Crystal  Symmetry  Case  Method  Volume per atom [Å3/atom]  expt.
ordered NaAlSe0.5S1.5  C2  -  DFT-r2SCAN  23.2  -
Li4HfS4  I-42m  -  DFT-r2SCAN  22.0  -
PdNi3La4O10  P-1  -  DFT-HSE06  13.1  -
GaTi3C  Pm-3m  -  DFT (LDA)  13.6  -
Ag2Pd5Te  I4mm  [001] axis strained uniaxially by -1.2%  DFT-HSE06  16.6  -
Rb2Si2Se5  C2/c  -3.6% biaxial strain in the (001) plane  DFT-PBEsol  30.8  -
SnCoCuTe4  Imma  -  PET-OMat-S (machine-learned potential)  26.5  -
AgCuBa2Sb2  P-6m2  [11-20] axis strained uniaxially by -2%  DFT-PBEsol  29.2  -
ordered Cs0.5Na0.5Te0.5Se0.5  P3m1  -  DFT-HSE06  40.9  -
IrY4S3  Cmmm  -  DFT-r2SCAN  22.3  -
LuMgF5  C2/c  -  DFT-PBEsol  13.7  -
PtW8  I4/mmm  under 8 GPa pressure  GFN1-xTB (tight binding)  16.7  -
Mo2Y5O12  C2/m  -  DFT-r2SCAN  13.2  volume = 13.10 Å³/atom (diffraction)
B4NP2As  P3m1  under 7.5 GPa pressure  optB88-vdW  10.5  -
W4Cr9  R-3m  -  r²SCAN+rVV10  12.8  -
Tl2SeCl4Br2  I4/mmm  -  DFT-HSE06  29.8  -
Hf2FeIr3  Cmmm  -0.75% uniaxial strain along [001]  DFT-PBEsol  15.4  -
In2Cu2Au  I4mm  -  DFT-PBEsol  17.4  -
MgHCl  P63/mmc  +0.75% biaxial strain in the (11-20) plane  PET-OMat-S (machine-learned potential)  20.3  -
TeAsI  P21/m  -1.2% biaxial strain in the (100) plane  HSE06+D3  32.9  -
Ag5Zr  P4/mmm  -  DFT (LDA)  16.8  -
CdEu2AsSb  Cmc21  -  DFT-PBEsol  27.8  -
D022 TaPd3  I4/mmm  +0.5% biaxial strain in the (110) plane  DFT-r2SCAN  15.3  unstrained TaPd3 (I4/mmm): volume = 15.01 Å³/atom (diffraction)
Cu2Ga2Sr3O5Se2  I4/mmm  [100] axis strained uniaxially by -0.5%  DFT-r2SCAN  15.0  -